Computed values

At the HISS level, Cd2Si2P3Bi [#5] shows a calculated min. direct gap of 1.460 eV.
At the HSE06 hybrid DFT level, SrCaLi2P2 [#164] shows a calculated min. direct gap of 2.228 eV.
At the OFR2 level, sodium lutetium sulfide [#166] ((0001) biaxial strain, ε = +1.5%) shows a strain energy E_s of 3.898 meV/atom and a mean in-plane normal stress in the tension-positive convention of 1.879 GPa.
At the TM level, CaPtCu4 [#187] shows a near-Fermi-level density of states (DOS, window half-width ≈ 0.2 eV) of 0.299 states/eV per atom.
According to HSE06 hybrid DFT, BaCd2 [#227] (keeping the BaIn2 lattice) has a near-Fermi-level density of states (DOS, window half-width ≈ 0.2 eV) of 0.814 states/eV per atom.
According to LDA (VWN), SbGaO3 [#54] has an electron effective mass m* of 0.36 mₑ.
At the r²SCAN0 level, wolframite-type scandium niobate ((001) biaxial strain, ε = +2%) shows a calculated min. direct gap of 6.246 eV. In experiments on unstrained ScNbO4 (monoclinic wolframite-type, P2/c), the band gap is 4.8 eV (powder, UV-vis diffuse reflectance).
At the DFT (PBEsol) level, Zr3Ti3Ge2As [P-62m] shows a volume of 17 Å³ per atom.
According to MACE-MPA-0 (machine-learned potential), CsInO2 [#166] has a K_0 of 79 GPa.
At the DFT (PBEsol) level, Ba2LaNbO6 [#148] (biaxially strained by +1.6% in the (0001) plane, cell otherwise fixed) shows a strain energy E_s of 7.637 meV/atom and a mean in-plane normal stress in the tension-positive convention of 4.635 GPa.
According to HSE06 hybrid DFT, Ti5Ru [#65] (remark: without LO-TO splitting) has a highest-frequency Γ mode without LO–TO splitting of 268 cm-1.
At the DFT (PBEsol) level, Pb2GeSiSe8 [#12] (remark: without LO-TO splitting) shows a highest-frequency Γ mode without LO–TO splitting of 348 cm-1.
According to vdW-DF3-opt2, CuS2Cl [#20] has an electron effective mass m* of 0.36 mₑ.
At the HSE06 hybrid DFT level, CaCuAgIn [#216] shows a calculated energy band gap of 0.0 eV.
At the LC-ωPBE level, Pb5SnS4Se2 [#164] ((11-20) biaxial strain, ε = +1.2%) shows a calculated min. direct gap of 4.377 eV, a strain energy E_s of 2.628 meV/atom and a mean in-plane normal stress in the tension-positive convention of 1.293 GPa.
According to PBEsol on HSE06 bands+SOC, CaGaPO [#156] has an isotropically averaged electron mobility μ_e at 300 K of 113.5 cm² V⁻¹ s⁻¹, an ab-plane electron mobility μ_e at T = 300 K of 150.7 cm² V⁻¹ s⁻¹, a mobility of electrons parallel to the c axis at T = 300 K of 39.19 cm² V⁻¹ s⁻¹, an orientation-averaged mobility of holes at 300 K of 79.58 cm² V⁻¹ s⁻¹, a mobility of holes parallel to the basal plane at T = 300 K of 110.3 cm² V⁻¹ s⁻¹ and a hole mobility along the c axis at 300 K of 18.03 cm² V⁻¹ s⁻¹.
At the rVV10 level, As4SeS [#2] shows a lowest q = 0 optical phonon frequency ν_opt (minus sign if imaginary) of 38.86 cm-1.
At the r2SCAN meta-GGA level, WMoTiC3 [P-6] shows an a of 5.095 angstrom, a c-axis lattice parameter of 2.797 angstrom, a theoretical density of 9.605 g/cm³ and a nearest-neighbor distance averaged over all atoms of 2.189 angstrom.
According to r²SCAN50+SOC, HgZn4STe4 [#160] (+1% uniaxial deformation along [1-100], cell otherwise fixed) has a calculated energy band gap of 2.7 eV.
According to r2SCAN meta-GGA, Sc6AlN7 [#71] (remark: doubtful) has an electron effective mass m* of 0.27 mₑ.
At the PET-MAD-S 1.6 (machine-learned potential) level, Ca4AsSeSCl [#119] (under uniaxial strain of -1% in the [100] direction) shows a strain energy E_s of 0.830 meV/atom and a uniaxial stress (+ tensile, − compressive) of -1.097 GPa.
According to r2SCAN meta-GGA, AgSb [#141] has a volume of 23 Å³ per atom.
At the HSEsol level, 2H-cuprous aluminate ((10-10) biaxial strain, ε = +1.6%) shows a lowest q = 0 optical phonon frequency ν_opt (minus sign if imaginary) of 79.68 cm-1.
According to DFT (PBEsol), BaMnO2 [#63] has a volume of 16 Å³ per atom.